Compound & Space group & Case & Method & Remark & Volume [Å³/atom] & experiment \\
\hline
Ta2Mn3Au & P63/mmc, no. 194 & - & MACE-MPA-0 (machine-learned potential) & - & 14.3 & - \\
SrAg4Zn & P-6m2, no. 187 & ε_biax = +1% in the (0001) plane & PBEsol & - & 20.6 & - \\
ZrIrCo & Imma, no. 74 & ε_biax = -1% in the (010) plane & r2SCAN & - & 14.9 & - \\
AgCu2VSe4 & P-42m, no. 111 & - & MACE-MPA-0 (machine-learned potential) & - & 25.1 & - \\
Pb2ZrSnO6 & Pmm2, no. 25 & ε_biax = +1% in the (001) plane & PBEsol & - & 14.3 & - \\
PtCo5Al6 & Cmmm & - & EAM (force field) & - & 13.2 & - \\
MgFePd6 & P4/mmm, no. 123 & ε_biax = +1% in the (001) plane & PBEsol & - & 14.5 & - \\
BaSn5 & P6/mmm & - & MACE-MPA-0 (machine-learned potential) & - & 30.3 & - \\
Tl2Ga2S3Te & Pm & - & r2SCAN & - & 25.9 & - \\
BaCuAsF & P4/nmm, no. 129 & - & r2SCAN & - & 20.4 & - \\
AlSiSb & P-3m1, no. 164 & - & PBEsol & - & 26.2 & - \\
ScCu2O4 & I41/a & - & PBEsol & - & 9.7 & - \\
Sr2Sn3O8 & C2/m, no. 12 & - & rigid-ion Morse (force field) & - & 15.2 & - \\
FePd6Sb & P4/mmm, no. 123 & - & PBEsol & - & 15.0 & - \\
TaNb2VN4 & Pmm2, no. 25 & ε_biax = +2% in the (001) plane & r2SCAN+rVV10 & - & 10.7 & - \\
Ag5Pd5Sn2 & Pmmm, no. 47 & - & SevenNet-0 (machine-learned potential) & - & 17.6 & - \\
TiHf2S6 & P-31m & - & rev-vdW-DF2 & - & 20.9 & - \\
AgAu2AsS4 & Pmn21 & - & PBEsol & - & 21.5 & - \\
SrCuGa & P63/mmc & - & PBEsol & - & 22.9 & - \\
CsCdBiBr6 & P312, no. 149 & - & LDA & - & 37.6 & - \\
Nb3S5 & P1, no. 1 & - & PBEsol & - & 17.6 & - \\
CrB-type NbB & Cmcm & -2% uniaxial strain along [100] & PET-OMAD-S (machine-learned potential) & - & 11.1 & unstrained NbB (Cmcm): volume 11.39 Å³/atom (diffraction) \\
Hf2P3 & Cmcm & - & PBEsol & - & 17.0 & - \\
HgTl2PbBr4 & C2/m, no. 12 & ε_biax = -1% in the (100) plane & SevenNet-l3i5 (machine-learned potential) & doubtful: it relaxed to a cell whose proportions differ from the given one's by over 8% & 38.3 & - \\